As measured, La2Ti2O7 (P21) has a band gap of 3.8 eV (monoclinic perovskite). Within LAK, lanthanum dititanate (P2$_1$, no. 4) is found to have a theoretical band gap E$_g$ of 3.50 eV.

K2NiF4-type Ba$_2$ZrS$_4$ (cell and ions relaxed in r2SCAN+rVV10) was studied in r2SCAN+rVV10 with independent particles and HSE06's gap, where absorption reaches 1 per μm (remark: by direct transitions alone, 0.31 eV above the indirect gap), where its theoretical optical (excitonic) gap equals 1.67 eV.

In the lab, ZrNi (Cmcm) shows a = 3.262, b = 9.972, c = 4.103 Å (orthorhombic Cmcm, 300 K, powder XRD, on the paper's own axes). Within r²SCAN, B33 ZrNi (Cmcm) is found to have an a of 3.268 Å and a b lattice parameter of 10.025 Å.

In experiments on SiSe2 (Ibam), the volume is 28.25 Å³/atom (diffraction). Within vdW-DF2, orthorhombic silicon diselenide is found to have a V/N of 31.3 Å³ per atom.

Measurements on PbCl2 (Pnma) find a formation enthalpy of -361 kJ/mol (298 K). cotunnite (lead chloride) was studied in r2SCAN0, where its enthalpy of formation equals -1.40 eV atom⁻¹.

Experimentally, Zn2GeO4 (R-3) has a volume of 13.41 Å³/atom (diffraction). Within r²SCAN, Zn2GeO4 (R-3) is found to have a V/N of 13.3 Å³ per atom.

Experiment gives Y3Sc2Al3O12 (Ia-3d) a band gap of 6.0 eV (garnet, 298 K). Within B3LYP, yttrium scandium aluminum garnet (Ia$\bar{3}$d, no. 230) is found to have a theoretical band gap E$_g$ of 6.38 eV.

Measurements on H3PO4 (P21/c) find a volume of 9.77 Å³/atom (295 K, diffraction). Within RPBE, phosphoric acid (P2$_1$/c, no. 14) (remark: it relaxed far from the starting structure) is found to have a V/N of 13.0 Å³ per atom.